1. rhombohedral RbCeTe2 (#166): r2SCAN V/N 41 Å³/atom [measured: volume 39.57 Å³/atom (diffraction)]
2. FeAs2 (I4/mcm): r2SCAN V/N 16 Å³/atom [measured: FeAs2 (Pnnm): volume 15.19 Å³/atom (diffraction)]